Calculated properties

WC gives 2H-zinc monosulfide a reciprocal of the direction-averaged inverse hole effective mass of 0.423 m_e. Experimentally, it has a hole mass of 0.49 m_e (in the basal plane, top).
GGA-PBEsol predicts that TaTiAl2 (space group P4/mmm) (1 + 1 superlattice) has a ρ$_{0λ}$ within the basal plane of 9.782 10⁻¹⁶ Ω m², a ρλ product along [001] of 10.37 10⁻¹⁶ Ω m², a Hill-averaged Poisson ratio of 0.287, an aggregate compressional wave velocity V$_{P}$ of 5.688 km s⁻¹, a v$_{t}$ (polycrystal) of 3.108 km s⁻¹ and a θ$_{D}$ from the mean sound velocity of 408.8 K.